DFT results

- InTe (Fm-3m), at 2 GPa: LDA average volume per atom 27.5 Å3/atom [lab value: InTe (Fm-3m) at ambient pressure: volume = 29.22 Å³/atom (diffraction)]
- Au2Cu2In (P3m1): PET-OMat-S (machine-learned potential) formation energy from the elements 0.09 eV/atom
- SrTl (Pm-3m): r2SCAN (remark: without LO-TO splitting) ω_max(Γ) 91 cm⁻¹
- Ga4As3P (P-43m): PBE lowest zone-center optical phonon frequency (negative if imaginary) 76.93 cm⁻¹
- InB2P3 (R3), under biaxial strain of +1% in the (11-20) plane: PBE directionally averaged hole effective mass (harmonic mean) 0.350 m₀, E_strain 1.748 meV per atom, average in-plane normal stress (+ tensile, − compressive) 1.835 GPa
- elpasolite Cs2AgInCl6: PBEsol average volume per atom 28.0 Å3/atom [lab value: volume = 28.68 Å³/atom (213 K, diffraction)]
- BaSrTi2O6 (R3m), +2% biaxial strain parallel to (0001), zero out-of-plane strain: PBEsol E_strain 10.19 meV per atom, average in-plane normal stress (+ tensile, − compressive) 6.625 GPa
- monoclinic Li2ZrO3: mBJ conduction-band effective mass 1.00 m₀
- Na2YBiSb (P4/nmm): PET-OMat-S (machine-learned potential) average volume per atom 29.9 Å3/atom
- SmAuGa3 (I-4m2): MACE-MPA-0 (machine-learned potential) lowest zone-center optical phonon frequency (negative if imaginary) -26.23 cm⁻¹
- Mg3SnO4 (Cmmm), in the unit cell of Mg3ZnO4: PBE+D3(BJ) lowest zone-center optical phonon frequency (negative if imaginary) 144.5 cm⁻¹
- Ge2STe (Cm), uniaxial [100] strain of -2.4%: PBEsol average volume per atom 22.3 Å3/atom